First-principles data

AgAu2Ga [F-43m] by GGA-PBEsol → lowest optical phonon at the zone centre (negative if imaginary) 97.57 cm⁻¹
CdMg2O4Zn [Pm], +1.6% equibiaxial strain in (001), other strain components zero by revPBE+D3(BJ) → hole mass (harmonic mean over directions) 0.866 m_e
calomel (ClHg) by rev-vdW-DF2 → volume 28 Å³ per atom [experimental value: volume = 27.35 Å³/atom (diffraction)]
Co [Fm-3m] by GGA-PBE → net moment 1.7 μB per atom [experimental value: saturation moment per atom = 1.7 μB (fcc, bulk phase value)]
CoCu [P-6m2] by EAM (force field) → elastic constant C44 49.48 GPa, Poisson's ratio (Hill average) 0.311, longitudinal speed of sound in a polycrystal 5.013 km/s, transverse speed of sound in a polycrystal 2.626 km/s, elastic Debye temperature 387.5 K
Mo2TaW [Fm-3m] by GGA-PBE → density of states within about 0.2 eV of the Fermi level 0.448 states/eV per atom, mean Fermi velocity 7.034 10⁵ m/s, shear modulus (Hill average) 113.6 GPa, Young's modulus (Hill average) 297.1 GPa, elastic constant C11 448.8 GPa, elastic constant C12 161.8 GPa
AlWMo2 [P2/m], -0.8% biaxial strain in the (100) plane by EAM (force field) → energy relative to the unstrained cell 2.217 meV/atom, mean in-plane stress, positive in tension -2.731 GPa
B2N4ScY [Cm] by r²SCAN (remark: doubtful) → hole mass (harmonic mean over directions) 1.248 m_e
NbSiC2 [R3m] by GGA-PBE → volume 12 Å³ per atom
Hf2N3Ti [C2/m], uniaxially strained by +1.2% along [001] by GGA-PBE → longest distance from Hf to its first shell of neighbours 2.293 Å, mean transverse strain -0.311 %
AgH2NaO2 [Pm] by GGA-PBEsol → volume 10 Å³ per atom
GeSi7 [Cm], on the lattice of SnSi7 by GGA-PBEsol → calculated smallest direct gap 0.536 eV
Sb3Ga2P3As2 [R3m] by PET-OMat-S (machine-learned potential) (remark: without LO-TO splitting) → top optical phonon 353 cm⁻¹
ordered Cd0.5Zn0.5S [I-42d] by HSE06@PBE → calculated band gap 2.4 eV
CdCuO2 [P-4m2] by GGA-PBE (remark: doubtful: it includes the strain energy of another functional's geometry) → energy of formation -0.7 eV per atom
GaIn5Se6, free-standing 2D crystal, under an in-plane biaxial strain of +1.5% by r²SCAN → mean electron mass 0.19 electron masses
C5Si4Ti [R3m] by PET-MAD-S 1.6+D3(BJ) (machine-learned potential) → volume 11 Å³ per atom
Ge2Ni3Pt3Si [Pm], biaxial ε∥ = -1.5%, (001) plane by PET-OMat-S (machine-learned potential) → energy relative to the unstrained cell 3.478 meV/atom, mean in-plane stress, positive in tension -2.672 GPa
MoReS4 [P-6m2] by vdW-DF-cx → density of states within about 0.2 eV of the Fermi level 0.615 states/eV per atom, spin polarisation near the Fermi level 19.52 %, largest spin moment on one atom 0.355 μB
As4CZr4 [I4/mmm], biaxial ε∥ = -2.4%, (001) plane by GGA-PBEsol (remark: without LO-TO splitting) → top optical phonon 440 cm⁻¹
ordered Al0.75In0.25 [Pm-3m], biaxial ε∥ = +1.5%, (111) plane by r²SCAN → lowest optical phonon at the zone centre (negative if imaginary) 78.11 cm⁻¹
SrCa [Pmma] by GGA-PBEsol → transverse speed of sound in a polycrystal 1.915 km/s, elastic Debye temperature 176.5 K
AlInNSb [P3m1] by GGA-PBEsol → density of states within about 0.2 eV of the Fermi level 0.236 states/eV per atom
ReB4 [Immm], +2.25% biaxial strain in the (010) plane by GGA-PBE → density of states within about 0.2 eV of the Fermi level 0.223 states/eV per atom, energy relative to the unstrained cell 17.61 meV/atom, mean in-plane stress, positive in tension 14.95 GPa